Crystal, Symmetry, System, experiment, Functional, Remark, Result
Ga3P3H2, -, sheet, -, GGA-PBEsol, -, hole mass (harmonic mean over directions) 0.221 m_e
alpha-Sr₂VO₄, -, biaxially strained by +1.5% in the (110) plane, -, r²SCAN, -, strain normal to the (110) plane -0.935 %
PbAlS₂F, P4/mmm, -, -, PET-MAD-S 1.6 (machine-learned potential), -, bulk modulus 93 GPa
Li₄Mn₃O₆F, C2/m, -, -, r²SCAN, -, largest spin moment on one atom 3.790 μB
WPtS2Se2, Imm2, -, -, GGA-PBEsol, doubtful: it includes the strain energy of another functional's geometry, energy of formation -0.3 eV per atom
YSc2AlN4, P4mm, -, -, GGA-PBE, -, energy of formation -1.5 eV per atom
ScIn2GaN4, Cmmm, -, -, GGA-PBE, -, mean electron mass 0.11 electron masses
GeSnO₄, F4̄3m, -, -, GGA-PBE, -, volume 25 Å³ per atom
Ba₂YNi₃O₇, Pmmm, -, -, PBE+U, -, lattice constant a 3.865 Å; lattice constant b 3.986 Å; lattice constant c 11.49 Å
Mg₄HfTiS₈, P222₁, -, -, r²SCAN, -, energy of formation -1.6 eV per atom
BaPS3, P21/c, -, -, GGA-PBE, -, hole mass (harmonic mean over directions) 1.314 m_e
tetrataenite (NiFe), -, shear strain of +5.4% between the [110] and [001] directions, -, GGA-PBEsol, -, mean distance to the nearest neighbour 2.416 Å; shortest distance from Ni to its first shell of neighbours 2.416 Å; longest distance from Ni to its first shell of neighbours 2.550 Å
WZrS₃Se, P3m1, -, -, DFT-LDA, doubtful: it includes the strain energy of another functional's geometry, energy of formation -1.2 eV per atom
beta-stannous selenide, -, biaxially strained by -1% in the (010) plane, -, rev-vdW-DF2, -, "energy relative to the unstrained cell 2.149 meV/atom; mean in-plane stress, positive in tension -1.276 GPa"
LiNbO3, C2/m, +0.5% uniaxial strain along [010], -, DFT-LDA, doubtful, mean electron mass 3.53 electron masses
GeSi₃, P4̄m2, biaxially strained by +1.5% in the (100) plane, -, r²SCAN, -, volume 21 Å³ per atom
B₄PN₃, P4̄3m, -, -, r²SCAN, -, mean electron mass 0.34 electron masses
InAl₃Sb₄, Pmm2, biaxially strained by -2.25% in the (100) plane, -, HSE06@PBE, -, calculated band gap 1.2 eV
FePtNi₂, Pmm2, biaxially strained by -4.5% in the (001) plane, -, GGA-PBE, -, volume 12 Å³ per atom
CsMnI₃ (cesium manganese triiodide), P6₃/mmc, -, "ordered moment 3.7 μB (powder, for Mn, neutron diffraction)", TPSS, -, largest spin moment on one atom 4.503 μB
Na2NiO6, R-3, on the lattice of Na2PdO6, -, GGA-PBE, -, net moment 0.2 μB per atom
K₂Be₂AsSb, P6̄m2, -, -, GGA-PBE, -, energy of formation -0.3 eV per atom
TaCr4C5, R-3m, -, -, GGA-PBEsol, -, energy of formation 0.0 eV per atom
GeSn₂N₄, R3m, -, -, GGA-PBEsol, -, density 7.150 g/cm³; mean distance to the nearest neighbour 2.015 Å; lattice constant a 6.228 Å; lattice constant c 15.19 Å; mean distance from the Sn site to its first shell of neighbours 2.144 Å